Calculated properties

| Crystal | Space group | Case | measured | Theory | Result |
|---|---|---|---|---|---|
| SnGaPu | P6/mmm | superlattice with 1/1 periodicity | - | vdW-DF-cx | magnetic moment 1.85 μB per atom |
| CoSi | Pmmn | - | - | MVS | magnetic moment 0.32 μB per atom |
| CoPdMn2 | R-3m | - | - | PBEsol | density of states within about 0.4 eV of the Fermi level 1.224 states/eV per atom; spin polarisation near the Fermi level 18.53 %; highest zone-centre vibration of the computed cell 273.2 cm⁻¹; largest spin moment on one atom 2.984 μB |
| AlTiW2Ta4 | P4/mmm | superlattice with 1/1 periodicity | - | PBEsol+DMFT | largest lasting moment of a d shell in the paramagnet 0.261 μB; largest instantaneous moment of a d shell 1.638 μB; mass enhancement of the quasiparticles 1.071 |
| Mo6NbTa | P4/mmm | superlattice with 1/1 periodicity | - | MACE-MPA-0 (machine-learned potential) | elastic constant C44 74.38 GPa; Poisson's ratio (Hill average) 0.343; longitudinal speed of sound in a polycrystal 6.282 km/s; transverse speed of sound in a polycrystal 3.069 km/s; elastic Debye temperature 404.8 K |
| AlNiCoZrY | Pmm2 | superlattice with 1/1 periodicity | - | PET-OMat-S (machine-learned potential) | formation energy -0.46 eV per atom |
| CdZnHg2S4 | Cm | superlattice with 1/1 periodicity | - | B3LYP | theoretical band gap 1.57 eV |
| InZrHfN | P2/m | superlattice with 1/1 periodicity | - | r²SCAN | density of states within about 0.4 eV of the Fermi level 0.381 states/eV per atom |
| Sn2SeS | P-1 | superlattice with 4/4 periodicity | - | rev-vdW-DF2 | electron effective mass 0.22 electron masses |
| PtPdV6 | Pm-3 | superlattice with 1/1 periodicity | - | rev-vdW-DF2 | theoretical band gap 0.00 eV |
| NbTaS | P4mm | superlattice with 1/1 periodicity | - | HSE06+D3(BJ) | theoretical band gap 0.00 eV |
| Lu6InPbC2 | P4/mmm | 1 + 1 superlattice | - | MACE-MPA-0 (machine-learned potential) | formation energy -0.61 eV per atom |
| SnNiGd | P6_3/mmc | - | - | PET-OMat-S (machine-learned potential) | shear modulus (Hill average) 34.55 GPa; Young's modulus (Hill average) 90.14 GPa; elastic constant C11 149.7 GPa; elastic constant C12 86.64 GPa; elastic constant C13 56.40 GPa; elastic constant C33 70.87 GPa |
| Hf2Ge | I4/mcm | - | band gap 0 eV (metallic, no gap) | LDA | theoretical band gap 0.00 eV |
| hexagonal Gd2O3 | - | - | - | PBEsol | magnetic moment 2.80 μB per atom |
| TaYS4 | P2/m | - | - | BEEF-vdW | theoretical band gap 0.46 eV |